First-principles data

LaTaO4 (I41/a) (+3.6% biaxial strain in the (001) plane, other dimensions held) was studied in r2SCAN meta-GGA, where its calculated smallest direct gap equals 5.129 eV.
Experimentally, unstrained SiC (3C, F-43m) has a smallest direct gap of 5.8 eV (X5v-X1c critical point transition, assigned with band calculation, reflectivity). 2H-SiC (P63mc) (+6.75% shear strain between [11-20] and [1-100]) was studied in DFT (PBEsol), where its calculated smallest direct gap equals 3.604 eV.
Within HSE06 hybrid DFT, CdSnS2 (R-3m) (keeping the PbSnS2 lattice) is found to have a calculated smallest direct gap of 0.971 eV.
CaPdO3 (P6_322) was studied in HSE06 hybrid DFT, where its calculated smallest direct gap equals 3.663 eV.
Within r2SCAN meta-GGA, SrZnC2O6 (R-3) is found to have a calculated smallest direct gap of 5.369 eV.
CdZn3Se2Te2 (Cm) (+3.6% biaxial strain in the (001) plane, other dimensions held) was studied in revPBE0, where its calculated smallest direct gap equals 1.948 eV.
Be3ZnSe4 (P-43m) was studied in DD-r2SCANH, where its calculated smallest direct gap equals 4.005 eV.
Li2LaAgI6 (P-3m1) was studied in HSE06 hybrid DFT, where its calculated smallest direct gap equals 4.003 eV, its elastic constant C11 equals 17.75 GPa, its elastic constant C12 equals 13.12 GPa, its elastic constant C13 equals 5.65 GPa, its elastic constant C33 equals 14.43 GPa and its elastic constant C44 equals -0.33 GPa.
ordered In0.25Ga0.75Te0.75S0.25 (P3m1) (pressure: 0.5 GPa) was studied in HSE06+D3, where its calculated smallest direct gap equals 1.256 eV.
Within SCAN0, AuBS2 (P2_1) (keeping the AgBS2 lattice) is found to have a calculated smallest direct gap of 2.403 eV.
In experiments on Cd0.5Zn0.5S0.5Se0.5 (wurtzite, P63mc), the band gap is 2.43 eV (film, 300 K, optical transmission). ZnCdSSe (Cm) (-0.5% biaxial strain in the (001) plane) was studied in HISS, where its calculated smallest direct gap equals 2.551 eV.
ordered Sc0.25In0.25Ga0.5N (P3m1) (pressure: 4.5 GPa) was studied in DFT (PBEsol), where its calculated smallest direct gap equals 1.190 eV.
Li2GeMoN4 (I-4) was studied in DD-r2SCANH, where its calculated smallest direct gap equals 3.358 eV.
In experiments on unstrained CaS (phase not stated), the smallest direct gap is 5.34 eV (2 K, at X). CaS (P6_3/mmc) (-0.5% [11-20] uniaxial strain) was studied in DD-PBE0, where its calculated smallest direct gap equals 4.264 eV.
Within RS-DDH, C3IN (P21/m) is found to have a calculated smallest direct gap of 5.514 eV.
Within r2SCAN0+SOC, Y2LuAlO6 (R-3) (-2% biaxial strain in the (10-10) plane) is found to have a calculated smallest direct gap of 6.887 eV.
Within HSE06 hybrid DFT, Sc3AlO6 (R-3) is found to have a calculated smallest direct gap of 6.339 eV.
Within HSE06 hybrid DFT, CaBiAsO6 (P312) ((11-20) plane strained biaxially by -1%) is found to have a calculated smallest direct gap of 3.457 eV.
AuGaO2 (R-3m) (pressure: 10 GPa) was studied in r2SCAN meta-GGA, where its calculated smallest direct gap equals 2.207 eV.
CuAgSO4 (I-4) was studied in revM06, where its calculated smallest direct gap equals 4.950 eV.
Within DFT (PBEsol), K2NaNbO4 (I-4) is found to have a calculated smallest direct gap of 3.915 eV.
Within AM05, Na2CuAs (Cmcm) (uniaxial strain ∥ [001]: +2%, transverse dimensions constant) is found to have a calculated smallest direct gap of 0.625 eV.
Within DSH, ordered YAl0.5In0.5Br4 (P-1) (keeping the Y2AlInI8 lattice) is found to have a calculated smallest direct gap of 4.229 eV.
Within revM06, In2Te5 (I4/m) is found to have a calculated smallest direct gap of 3.225 eV.
ordered AlP0.5Sb0.5 (P3m1) ((0001) plane strained biaxially by +2%) was studied in HSE06 hybrid DFT, where its calculated smallest direct gap equals 0.793 eV, its energy relative to the unstrained cell equals 8.990 meV/atom and its mean in-plane stress, positive in tension equals 2.866 GPa.
In experiments on unstrained AgGaS2 (I-42d), the band gap is 2.7 eV (300 K, thermal gap). Within DFT-LDA, AgGaS2 (I-42d) (on the lattice of AgInS2) is found to have a calculated smallest direct gap of 0.495 eV.
Within HISS+SOC, Ba3MoO6 (C2/m) (+1.5% biaxial strain in (001), no Poisson relaxation) is found to have a calculated smallest direct gap of 4.381 eV, an energy relative to the unstrained cell of 4.990 meV/atom and a mean in-plane stress, positive in tension of 3.113 GPa.
Within r2SCANh, Al2AsSb (R3m) is found to have a calculated smallest direct gap of 1.307 eV.
ordered Zn0.5Hg0.5InF5 (P-1) was studied in SG4, where its calculated smallest direct gap equals 2.313 eV.
Within HSE06 hybrid DFT, CdSn2I6 (C2/m) (-0.5% [100] uniaxial strain) is found to have a calculated smallest direct gap of 2.553 eV.
Within WC, AgCd2InS4 (I-42m) (pressure: 6 GPa) is found to have a calculated smallest direct gap of 0.681 eV.
Within DD-PBE0, AlBN2 (R3m) is found to have a calculated smallest direct gap of 5.673 eV.